First-principles data

crystal & symmetry & case & theory & remark & result & lab value \\
\hline
B₄N₃P & Cm & - & PBEsol & - & elastic Debye temperature θ_D 767.1 K & - \\
ordered Hf₀.₇₅Zr₀.₂₅O₂ & I4̄2m & neutral hydrogen interstitial, supercell size: 24 atoms & AM05 & doubtful & net spin magnetisation per cell 0.204 μ_B; maximum local spin moment 0.034 μ_B & - \\
NbWMoSi₆ & Fmm2 & neutral missing silicon atom (next to 3 Mo, 1 Nb, 5 Si and 1 W), 27-atom supercell, elemental reference states & rSCAN & doubtful: it includes the strain energy of another functional's geometry & formation enthalpy 2.85 eV & - \\
hcp Pb & P6₃/mmc & (0001) slab, thickness t = 11.7 Å & MEAM (force field) & - & surface energy σ 0.35 J/m^2 & Pb (Fm-3m): mean surface energy 0.61 J/m² \\
Al5GaN6 & P31m & (10-10) surface, 14.1 Å film & HSE06 & - & calculated min. direct gap 4.230 eV & - \\
MgO & Fm-3m & (110) surface, 9.0 Å film & PBE & - & calculated min. direct gap 2.031 eV & bulk MgO (rock salt, Fm-3m): band gap 7.83 eV \\
LaAg₂ & Imma & cadmium substitutional on silver, 1 out of 16 & r²SCAN & - & density of states within about 0.4 eV of the Fermi energy 0.754 states/eV per atom & - \\
La₂SOTe & I4̄m2 & - & PBEsol & - & average volume per atom 25.6 A^3/atom & - \\
Ru & - & (111) film, about 13 Å thick, with Ni for the outermost Ru & LDA & - & average nearest-neighbor distance 2.538 Å; geometric thickness (center to center of the outermost atoms) 10.40 Å; substituent–host nearest-neighbor distance in the film 2.497 Å & - \\
YBi₂O₄Cl & P4/mmm & - & PBEsol & - & calculated largest E_g near the Fermi energy 1.291 eV; calculated occupied-unoccupied gap 1.291 eV & band gap 2.5 eV (powder, diffuse reflectance) \\
ordered InTe₀.₅S₀.₅ & - & 2D sheet & r2SCAN+D3(BJ) & doubtful & electron affinity χ 4.07 eV & - \\
Cd₃SSeTe & P3m1 & (112̄0) slab, thickness t = 6.6 Å & PET-MAD-S 1.6+D3(BJ) (machine-learned potential) & - & surface energy σ 0.46 J/m^2 & - \\